DFT results

DFT-PBE run on Au4Ag (R-3m) finished: unit cell dimension a = 2.917 Å, c-axis length = 36.40 Å, ρ = 16.64 g/cm^3, mean nearest-neighbor separation = 2.917 Å
r²SCAN+D3(BJ) run on SnCdO2 (P4mm) finished: computed minimum vertical band gap = 1.228 eV
DFT-PBE run on Cr3ZrN4 (Cmmm) finished: largest single-site spin moment (m_max) = 2.679 Bohr magnetons
HSE06@PBE run on CdLiPO4 (I-4), biaxially strained by -0.8% in the (110) plane finished: computed energy gap = 4.83 eV
DFT-PBE run on Ta2ScLuO8 (P2), uniaxial [001] strain of +2.25%, laterally clamped finished: hole eff. mass (directional harmonic avg.) = 2.422 m_0, E_strained − E_unstrained = 5.001 meV per atom, uniaxial stress σ (positive in tension) = 6.135 GPa
GW (G₀W₀@PBE) run on wurtzite GaP (P63mc) finished: computed energy gap = 2.15 eV [experiment: GaP (wurtzite, P63mc): band gap = 2.13 eV (nanostructure, 4 K)]
DFT (LDA) run on beta-plumbous fluoride finished: computed energy gap = 4.14 eV [experiment: band gap = 5.0 eV (CaF2 type, approximate)]
GFN1-xTB (tight binding) run on PbSi7 (Pm) finished: atomic volume = 24.1 A^3/atom
rev-vdW-DF2 run on FePSe3 (R-3) (remark: doubtful: it relaxed to a cell whose proportions differ from the given one's by over 8%) finished: DOS within ~0.2 eV of E_F = 0.616 states/eV per atom
DFT-PBE run on Co2LiO4 (P2/m), uniaxial [010] strain of -0.75% (remark: doubtful) finished: DOS within ~0.2 eV of E_F = 0.553 states/eV per atom, E_strained − E_unstrained = 0.456 meV per atom
DFT-PBEsol run on Be3Zn3S4Se2 (Cm), +0.5% uniaxial strain along [001] finished: hole eff. mass (directional harmonic avg.) = 0.402 m_0
SCAN run on VTi3Si8 (Amm2) (remark: doubtful: it includes the strain energy of another functional's geometry) finished: E_form = -0.45 eV atom⁻¹